Calculated properties

rhombohedral LuNaP2O6 in No. 146 by r2SCAN → average electron effective mass 1.17 mₑ
double perovskite TaLa2NaO6, -1.6% biaxial strain in the (010) plane by HSE06 → calculated bandgap energy 5.66 eV
Be2STe in I-42d, +3.6% biaxial strain in the (001) plane by PBEsol → calculated minimum vertical band gap 1.701 eV
Zn2CdSe2Te in Cmc21 by PBEsol (remark: doubtful) → static k value 11.0
monoclinic Pb2SrCs2Se4 in No. 12 by SevenNet-l3i5 (machine-learned potential) → volume per atom 38.9 Å³ per atom
tetragonal Ru2TaSi in No. 123 by r2SCAN → mass per unit volume 12.24 g/cm3, average nearest-neighbor distance 2.575 Å, a 2.949 Å, lattice constant c 6.418 Å, ⟨d⟩ from the Ta site to its 12 NNs 2.821 Å
tetragonal AuIrTi4 in No. 123 by PBEsol → minimum optical phonon frequency ω_min at the Γ point (imaginary modes negative) 69.64 1/cm
rhombohedral AuCsF6 in No. 166, -0.5% biaxial strain in the (0001) plane by r²SCAN+SOC → calculated minimum vertical band gap 2.842 eV
zircon-type VLuO4, +0.8% biaxial strain in the (001) plane by r2SCAN → volume per atom 12.9 Å³ per atom; vs experiment: unstrained VLuO4 (I41/amd): volume = 12.80 Å³/atom (298 K, diffraction)
rhombohedral Al4GaN2As3 in No. 160, -0.75% biaxial strain in the (0001) plane by PET-MAD-S 1.6 (machine-learned potential) → minimum optical phonon frequency ω_min at the Γ point (imaginary modes negative) 54.59 1/cm
rhombohedral Cd6SeTe5 in No. 146 by MACE-MPA-0+D3(BJ) (machine-learned potential) → VRH shear modulus G 11.06 GPa, Young's modulus E in the Hill approximation 30.31 GPa, elastic stiffness coefficient c11 54.86 GPa, elastic stiffness coefficient c12 35.02 GPa, elastic stiffness coefficient c13 26.10 GPa, elastic stiffness coefficient c33 67.10 GPa
T′-La2CuO4 in I4/mmm, +2% biaxial strain in the (001) plane by PBEsol+DMFT → calculated bandgap energy 0.00 eV
tetragonal GaRhZr4 in No. 97 by PBEsol → DOS within ~0.2 eV of EF 0.888 states/eV per atom, VRH shear modulus G 36.13 GPa, Young's modulus E in the Hill approximation 99.20 GPa, elastic stiffness coefficient c11 189.7 GPa, elastic stiffness coefficient c12 108.8 GPa, elastic stiffness coefficient c13 99.47 GPa
RbNaO in F-43m by vdW-DF-cx → formation energy from the elements -1.19 eV/atom
monoclinic LaSr2LiSe4 in No. 10 by HISS (remark: without LO-TO splitting) → highest-frequency Γ mode without LO–TO splitting 209 1/cm
trigonal ScLu2Li3Te6 in No. 162 by rMS-RPBEl → volume per atom 27.6 Å³ per atom